HfTiO4 (I-4m2) (+1% biaxial strain in the (001) plane) was studied in GW (G0W0 from PBE), where its computed smallest valence-to-conduction band gap at the same k-point equals 4.210 eV. Within PET-OMat-S (machine-learned potential), CaCdPt2 (Fm-3m) is found to have a ΔHf of -0.5 eV/atom. layered hexagonal AlN (P63/mmc) (-2.4% uniaxial strain along [0001]) was studied in DFT (PBE), where its mean transverse strain ε_trans equals 0.638 %. Within rev-vdW-DF2, MoVSe4 (P-6m2) is found to have a volume of 20 Å3/atom. Within vdW-DF, GaAlSb2 (P3m1) is found to have a lowest zone-center optical phonon frequency (negative if imaginary) of 42.60 cm-1. AlCu (P21/m) (+1% biaxial strain in the (010) plane) was studied in DFT (PBEsol), where its density of states within about 0.2 eV of the Fermi energy equals 0.216 states/eV per atom and its mean in-plane stress (negative in compression) equals 1.824 GPa. In2SSe (P-3m1) (-0.5% biaxial strain in the (0001) plane) was studied in PBE+D3(BJ), where its mh* (harmonic average over directions) equals 0.210 m_0, its energy relative to the unstrained structure equals 0.531 meV per atom and its mean in-plane stress (negative in compression) equals -0.422 GPa. Within rev-vdW-DF2, PbS2Zn (P-6m2) is found to have a volume of 28 Å3/atom. HfZrO4 (hafnium zirconate) (P-4m2) (+3% biaxial strain in the (001) plane, other dimensions held) was studied in DFT (PBE), where its mean nearest-neighbour (NN) spacing equals 2.098 Å, its shortest Hf–neighbor distance in the first coordination shell equals 2.093 Å and its longest Hf–neighbour distance in the first coordination sphere equals 2.093 Å. Within DFT (PBEsol), K2WO4 (potassium orthotungstate) (C2/m) is found to have an a-axis length of 12.32 Å, a length of lattice vector b of 6.101 Å, a c of 7.519 Å, a calculated density of 4.262 g/cm3, a mean nearest-neighbour (NN) spacing of 2.034 Å and a cell angle beta (conventional cell) of 116.0 °. Measurements on it find a = 12.39, b = 6.105, c = 7.56 Å (crystal structure determination, on the paper's own axes) and a density of 4.208 g/cm³ (monoclinic). Within r2SCAN meta-GGA, Se10Ta3V (Amm2) is found to have a volume of 32 Å3/atom. NbO6Pb2Zr (P4/mmm) (-1% biaxial strain in the (001) plane) was studied in DFT (PBEsol), where its density of states within about 0.2 eV of the Fermi energy equals 0.426 states/eV per atom, its energy relative to the unstrained structure equals 3.292 meV per atom and its mean in-plane stress (negative in compression) equals -3.893 GPa. A sheet of MgAl2H8 (+0.5% biaxial strain in its plane) was studied in r2SCAN meta-GGA, where its computed energy band gap equals 5.3 eV. Within DFT-LDA, Ba2TiNbO6 (P4/mmm) (+2% uniaxial strain along [100]) (remark: doubtful: it includes the strain energy of another functional's geometry) is found to have an energy relative to the unstrained structure of 13.05 meV per atom. Within revTPSS, Bi2Hg (P6/mmm) is found to have a computed energy band gap of 0.0 eV. Within DFT (PBE), Cd2SeTe (P-6m2) (at 3 GPa) is found to have a volumetric change of -4.926 %. Within DFT (PBEsol), a sheet of Bi2SeTe2 is found to have an average in-plane Young's modulus of the sheet of 58.53 N/m. Within DFT (PBE), O4SiSn (F-43m) is found to have an electron band mass of 0.47 m_0. Within optB88-vdW, CoFe2Ni4Pt (Pmm2) is found to have a density of states within about 0.2 eV of the Fermi energy of 0.678 states/eV per atom, an electron spin polarization in an energy window around EF of -52.49 % and a maximum local spin moment of 2.892 μ_B. HfS4Sn (P-3m1) was studied in rev-vdW-DF2, where its volume equals 23 Å3/atom. Within DFT (PBEsol), HfTa3Si4 (Pm) is found to have a volume of 15 Å3/atom. Within PET-OMAD-S+D3(BJ) (machine-learned potential), In4S3Se (P1) is found to have a ΔHf of -0.6 eV/atom. Within r2SCAN meta-GGA, AlSe4Ta4Te4 (F-43m) is found to have a ΔHf of -0.7 eV/atom. Ge2AlTaO6 (Fm-3m) was studied in HSE06@PBE, where its computed energy band gap equals 3.2 eV. Within SevenNet-0 (machine-learned potential), Pb4SSeTe2 (R3m) (+2% biaxial strain in the (0001) plane) is found to have an energy relative to the unstrained structure of 4.131 meV per atom and a mean in-plane stress (negative in compression) of 1.058 GPa. MgCd2S3 (I-4m2) was studied in DFT (PBE), where its ΔHf equals -0.9 eV/atom. Within DFT (PBEsol), GaInPSb (Pmm2) is found to have a longest Sb–neighbour distance in the first coordination sphere of 2.761 Å. Within r2SCAN meta-GGA, a 2D form of ReS4V (-1% biaxial strain in its plane) is found to have an electron affinity (EA) of 4.5 eV. Ge5Si4Sn (I-4) (-1% uniaxial strain along [001]) was studied in DFT (PBEsol), where its mh* (harmonic average over directions) equals 0.132 m_0, its energy relative to the unstrained structure equals 0.700 meV per atom and its tension-positive uniaxial stress equals -0.957 GPa. CrN3Sr3 (P63/m) (at 10 GPa) was studied in PET-OMat-S (machine-learned potential), where its volume equals 17 Å3/atom. Ti5Ge3 (P63/mcm) (-1% uniaxial strain along [1-100]) was studied in r2SCAN meta-GGA, where its density of states within about 0.4 eV of the Fermi energy equals 0.645 states/eV per atom. Si3N4 (trisilicon tetranitride) (I-43d) (on the lattice of Ge3N4) was studied in PBE0@PBE, where its computed energy band gap equals 4.6 eV. In experiments on unstrained Si3N4 (amorphous), the band gap is 5.0 eV (approximate value).